| Crystal | Space group | experiment | Theory | Remark | Result |
|---|---|---|---|---|---|
| CaPbTe2 | R-3m | - | r2SCAN+rVV10 | - | incompressibility 43 GPa |
| strontium metaborate (SrB2O4) | Pbcn | - | the RPA on formation and cohesion (on r2SCAN's orbitals) | - | cohesive energy in the random-phase approximation 6.17 eV atom⁻¹; formation energy in the random phase approximation -2.95 eV atom⁻¹ |
| dichlorodifluoromethane (CCl2F2) | Fdd2 | - | r2SCAN+rVV10 | - | crystal density 2.14 g cm⁻³; energy relative to competing phases 29 meV/atom; E_coh 3.57 eV atom⁻¹ |
| MnBe3 | P4/mmm | - | the RPA on formation and cohesion (on r2SCAN's orbitals) | from α-Mn | formation energy in the random phase approximation -0.143 eV atom⁻¹ |
| Cu2InAlSe2S2 | P1 | - | r²SCAN | - | volume 21.3 Å³/atom |
| Ca2FeRhO6 | P21/c | - | r2SCAN+U | - | incompressibility 170 GPa |
| LaCuNb2O7 | P4/mmm | - | r²SCAN | - | volume 16.0 Å³/atom |
| V2SiO4 | Fd-3m | - | HSE | - | largest atomic magnetic moment 2.14 Bohr magnetons; μ_0M 0.00 T; E(lowest non-FM order) − E(FM) -366 meV per magnetic atom |
| rhodium (Rh) | Fm-3m | bulk modulus = 274.68 GPa | r²SCAN | - | incompressibility 283 GPa |
| Rb2SrBe2H8 | R-3m | - | r²SCAN | - | ΔE_f -0.41 eV atom⁻¹ |
| NaInS2 | R-3m | volume = 20.76 Å³/atom (diffraction) | r²SCAN | - | volume 21.0 Å³/atom |
| Ga2VSe4 | P-3m1 | - | r2SCAN+rVV10 | - | largest atomic magnetic moment 2.35 Bohr magnetons; μ_0M 0.00 T; E(lowest non-FM order) − E(FM) -50 meV per magnetic atom |